Simulation summary

Ga3PAsSb (space group P3m1, trigonal), (11-20) face, 6.1-Å-thick slab by r²SCAN => electron affinity 4.79 eV
ordered Hf0.5Zr0.5O2 (space group I4_1/a, tetragonal), Li_i^×, cell size N_atoms = 24 by GGA-PBEsol => net spin moment of the cell 1 μB, largest spin moment on one atom 0.156 μB
PbMg2O4 (space group Fd-3m, cubic) by PBE+D3(BJ) => mean electron effective mass 0.17 m_e
ordered Ta0.5Nb0.5N (space group Imm2, orthorhombic), (100) face, 5.9-Å-thick slab by GGA-PBEsol => calculated band gap 0.00 eV
CuAl2 (space group P-3m1, trigonal), (10-10) face, 12.3-Å-thick slab by GGA-PBEsol (remark: doubtful) => density of states within about 0.2 eV of the Fermi level 0.343 states/eV per atom
β-gallium telluride by PBE+D3(BJ) => calculated band gap 0.00 eV; vs lab value: GaTe (P63/mmc): smallest direct gap = 1.45 eV (film, optical transmission)
SnSSe (space group Imma, orthorhombic), (110) face, 5.3-Å-thick slab by r²SCAN => electron affinity 4.67 eV
YSc2N3 (space group C2/m), Al substituting for Sc, 1 in 10 by GGA-PBEsol => substitution energy 2.59 eV
ScGa2InO6 (space group Cm, monoclinic) by LDA => volume 11.4 Å³/atom
CoMo (space group P4/mmm, tetragonal) by GGA-PBEsol => volume 12.5 Å³/atom
MoTaCN (space group P3m1, trigonal) by SevenNet-l3i5 (machine-learned potential) => formation energy -0.27 eV/atom
WC-type tantalum nitride, (11-20) face, 7.3-Å-thick slab by GGA-PBE (remark: doubtful: it includes the strain energy of another functional's geometry) => surface energy 3.17 J/m2
In2Al2P3As (space group Cm), neutral In vacancy (site 2 of 2), under +0.5% of biaxial strain in the (001) plane (on the ordered crystal's own axes), 48-atom cell, from the pure elements by r²SCAN => formation energy 4.61 eV
Zn2BeMgS4 (space group R3m, rhombohedral), V_Mg^×, cell size N_atoms = 32 by PBEsol+D3 (remark: doubtful: the moment doesn't fit the electron count, so bands are partly filled on this k-mesh) => net spin moment of the cell 0.857 μB, largest spin moment on one atom 0.261 μB
ordered W0.5Mo0.5O3 (space group P4cc, tetragonal) by LDA => volume 12.9 Å³/atom
bismuth-I, (0001) face, 11.6-Å-thick slab by PBEsol+SOC (remark: doubtful: it includes the strain energy of another functional's geometry) => surface energy 0.26 J/m2; vs lab value: Bi (phase not stated): mean surface energy = 0.55 J/m² (523 K)
CdSr5O6 (space group Pmmm, orthorhombic) by HSE06@PBE => calculated widest gap near the Fermi level 3.570 eV, calculated gap between filled and empty levels 3.570 eV
WGeSi (space group Ibam, orthorhombic) by GGA-PBEsol => volume 14.2 Å³/atom
Cs3OI (space group P6_3/mmc, hexagonal) by HSE06@PBE => calculated band gap 2.93 eV
Nb3CN2 (space group R32, rhombohedral), V_C^×, supercell size: 24 atoms, reference: pure elements by GGA-PBE (remark: doubtful: it includes the strain energy of another functional's geometry) => formation energy 1.62 eV
Ta3Ge2Si4 (space group C222), (001) surface, 6.6 Å film by GGA-PBEsol => calculated band gap 0.00 eV
Sn2Ge2S4Te3Se, nanosheet by PET-MAD-S 1.6 (machine-learned potential) => formation energy -0.18 eV/atom
Pt2Mo-type Ni2V by GGA-PBEsol => formation energy -0.27 eV/atom
mercury sulfide (HgS) (space group P6_3mc, hexagonal) by revTPSS (remark: doubtful: it includes the strain energy of another functional's geometry) => formation energy -0.07 eV/atom; vs lab value: HgS (cinnabar (red), P3121): formation enthalpy = -13.9 kcal/mol